Simulation summary

DFT (r2SCAN) gives C2Na2O6Zn in R-3, no. 148 a mass per unit volume of 3.37 g/cm3, an energy relative to the most stable decomposition products of 2 meV atom⁻¹ and a cohesive energy of 5.00 eV per atom.

G0W0 with spin-orbit coupling gives BiCsH2Mg2 in P-3m1, no. 164 a calculated band gap E_g of 2.0 eV.

hybrid DFT (HSE06) predicts that GeO4PbZn in Cc, no. 9 has a calculated E_g^dir of 4.83 eV.

r2SCAN, from the optical spectrum gives Al3Ca2Si in R-3m, no. 166 a plasma frequency of the Drude term of 4.97 eV.

r2SCAN+rVV10 predicts that GaH4Li in I4_1/amd, no. 141 has a heat of formation of -0.1 eV per atom.

r2SCAN+rVV10 gives AlGaHgSe4 in I-4, no. 82 a mass per unit volume of 5.76 g/cm3 and a cohesive energy of 3.31 eV per atom.

r2SCAN, for the best-conducting or the mean polarisation gives Zr3P2Te in P63/mmc (remark: above a zero of ε1 at 2.68 eV that is too damped to count) a lowest plasmon energy for the electric field along the most conductive direction or averaged over directions of 18.77 eV.

DFT (r2SCAN) predicts that FLi in Cmc2_1, no. 36 has a V/N of 10 Å³/atom. When FLi (Fm-3m) is measured, the volume is 8.17 Å³/atom (diffraction).

DFT (r2SCAN) predicts that Na3Be2(N3)N2 in P21 has a magnetic moment of 0.0 Bohr magnetons per atom.

DFT-PBEsol predicts that CdRhSb in F-43m, no. 216 has a mass per unit volume of 9.13 g/cm3 and a density of states at the Fermi level of 0.62 per eV per atom.

DFT (r2SCAN) predicts that B3Na3O9Sm2 in Ama2, no. 40 has a maximum thickness-extensional electromechanical coupling k_t² of 4.3 %, a largest d_33 over all crystal orientations of 13.3 pC/N, a maximum longitudinal piezoelectric constant e_33 of 1.03 C m⁻², a maximum e31,f of 1.18 C m⁻², a largest g_33 over all crystal orientations of 80.8 mV m/N and a maximum energy harvesting figure of merit e31,f²/ε of 8.8 GPa.

PBEsol, harmonic gives Ac2CuRbSe3Te in Cmcm, no. 63 a maximum lattice vibrational frequency at the PBEsol level of 185 cm⁻¹, a GGA-PBEsol frequency of the leading phonon instability (negative, 0 if absent) of 0 cm⁻¹, a lowest zone-centre optic phonon wavenumber calculated with PBEsol (negative when imaginary) of 10 cm⁻¹, a Cu-projected mean phonon frequency from PBEsol of 101 cm⁻¹ and a PBEsol ⟨F⟩ of Cu of 43 N/m.

DFT (r2SCAN) predicts that Li6NiSi2 in P3m1, no. 156 has a heat of formation of -0.2 eV per atom.

DFT (r2SCAN) gives ordered AgCd0.5Zn0.5 in Fm-3m, no. 225 a mass per unit volume of 9.50 g/cm3, an energy relative to the most stable decomposition products of 42 meV atom⁻¹, a cohesive energy of 2.09 eV per atom and a density of states at the Fermi level of 0.25 per eV per atom.

DFT-PBEsol predicts that CaIrSi3 in I4mm has a logarithmically averaged phonon energy ħω_log of 19.6 meV, a λ_L (clean limit) of 55 nm, a ξ_0 (clean limit) of 241 nm, a superconducting gap variation over the Fermi surface of 39 % and an electron–phonon coupling constant times mean square phonon energy of 370 meV².

r2SCAN+rVV10 gives SrBr2 in Pnnm a shear modulus of elasticity of 6.8 GPa and an elastic modulus of 18.3 GPa.